First-principles data

We ran PET-OMat-S (machine-learned potential) on zinc-blende ZnSe (F-43m) (-0.5% uniaxial strain along [110]) and found that its volume is 24 Å³ per atom. Measurements on unstrained ZnSe (F-43m) find a volume of 22.76 Å³/atom (diffraction).